formula  space group  case  lab value  method  remark  result
2H-niobium disulphide  P63/mmc, No. 194  -  -  rSCAN  -  density of states N(E) averaged over approximately E_F ± 0.4 eV 0.691 states/eV per atom
titanium monoselenide  P-6m2, No. 187  -  -  HSE06  -  density of states N(E) averaged over approximately E_F ± 0.4 eV 0.168 states/eV per atom
Pb3SnTe4  C2/m, No. 12  -  -  HSE06  -  mean separation ⟨d⟩ between tellurium and its 6 closest neighbors 3.238 Å
MgCu2-type lanthanum dialuminide  -  -  Debye temperature 331 K (calorimetric)  PBEsol  -  Hill-averaged Poisson ratio 0.224; longitudinal wave speed c_L in a polycrystal 5.284 km/s; polycrystalline transverse sound velocity 3.153 km/s; Debye temperature from elastic constants 371.8 K
Ti4CrWAl4  P4/m  -  -  OFR2  -  density of states N(E) averaged over approximately E_F ± 0.4 eV 0.697 states/eV per atom; spin polarization around the Fermi energy -16.26 %; maximum atom-resolved spin moment 3.213 Bohr magnetons
Co8Cu2NbTa  P-4m2, No. 115  superlattice, 1/1 stacking  -  WC  -  density of states N(E) averaged over approximately E_F ± 0.4 eV 1.273 states/eV per atom; spin polarization around the Fermi energy -42.40 %; maximum atom-resolved spin moment 0.679 Bohr magnetons
Au2Cd2ScY  P4/mmm, No. 123  superlattice, 3/3 stacking  -  PBEsol  -  formation energy per atom -0.55 eV/atom
AuCuGaGeLa  Imm2, No. 44  superlattice, 1/1 stacking  -  PBEsol  -  density of states N(E) averaged over approximately E_F ± 0.4 eV 0.374 states/eV per atom; G_VRH 41.88 GPa; Young's modulus (Voigt–Reuss–Hill average) 110.7 GPa; highest zone-center phonon frequency of the computed cell 230.5 cm⁻¹; Hill-averaged Poisson ratio 0.321; longitudinal wave speed c_L in a polycrystal 4.106 km/s
Fe2NiPtV  P2/c, No. 13  superlattice, 2/2 stacking  -  vdW-DF2  doubtful  density of states N(E) averaged over approximately E_F ± 0.4 eV 1.196 states/eV per atom; spin polarization around the Fermi energy -17.37 %; maximum atom-resolved spin moment 2.258 Bohr magnetons
rock-salt titanium mononitride  Fm-3m, No. 225  -  band gap 0 eV (rock-salt (B1), a metal, no gap)  LAK  -  calculated E_gap 0.00 eV
discandium carbide  Fd-3m, No. 227  -  -  r2SCAN  -  formation energy per atom -0.63 eV/atom
MnSeTe  -  sheet  -  HSE06  doubtful  WF 4.86 eV
As2CCsK  Cm, No. 8  superlattice, 1/1 stacking  -  PBEsol  -  highest zone-center phonon frequency of the computed cell 1103 cm⁻¹
FeIrTi2  Fm-3m, No. 225  -  -  PBEsol+SOC  -  density of states N(E) averaged over approximately E_F ± 0.4 eV 0.679 states/eV per atom; maximum atom-resolved spin moment 1.140 Bohr magnetons; maximum on-site orbital magnetic moment (absolute value) 0.013 Bohr magnetons
IrPtW2  P2/m, No. 10  superlattice, 2/2 stacking  -  SevenNet-0 (machine-learned potential)  -  V/N 15.5 A^3/atom
Co4Si4TiZr  Pmmn, No. 59  superlattice, 2/2 stacking  -  BEEF-vdW  -  V/N 13.2 A^3/atom
N2TaTiVZr  Pmm2, No. 25  superlattice, 1/1 stacking  -  PET-OMat-S (machine-learned potential)  -  G_VRH 101.6 GPa; Young's modulus (Voigt–Reuss–Hill average) 261.4 GPa; Hill-averaged Poisson ratio 0.287; longitudinal wave speed c_L in a polycrystal 6.313 km/s; polycrystalline transverse sound velocity 3.453 km/s; Debye temperature from elastic constants 488.0 K
BiSbSc3Te  P2/m, No. 10  superlattice, 1/1 stacking  -  PET-OMAD-S (machine-learned potential)  -  G_VRH 38.76 GPa; Young's modulus (Voigt–Reuss–Hill average) 98.32 GPa; Hill-averaged Poisson ratio 0.268; longitudinal wave speed c_L in a polycrystal 4.315 km/s; polycrystalline transverse sound velocity 2.429 km/s; Debye temperature from elastic constants 275.2 K
Nb10CuAg  Cmmm  2 + 2 superlattice  -  PBEsol  -  calculated E_gap 0.00 eV
calcium fluoride  Fm-3m, No. 225  -  volume 13.50 Å³/atom (100 K, diffraction)  r2SCAN  -  V/N 13.4 A^3/atom
magnesium silicon nitride  Cm, No. 8  -  MgSiN2 (Pna21): band gap 5.6 eV (X-ray emission and absorption)  WC  -  calculated E_gap 2.40 eV
1T-platinum diselenide  P-3m1, No. 164  -  volume 20.18 Å³/atom (diffraction)  LDA  doubtful: it relaxed to a cell whose proportions differ from the given one's by over 8%  V/N 19.2 A^3/atom
Li2RbTe2Tl  P4mm, No. 99  -  -  r2SCAN-L  doubtful: it includes the strain energy of another functional's geometry  formation energy per atom -0.99 eV/atom
CrFeNi8  P4/n, No. 85  superlattice, 2/2 stacking  -  MEAM (force field)  -  bulk modulus 184 GPa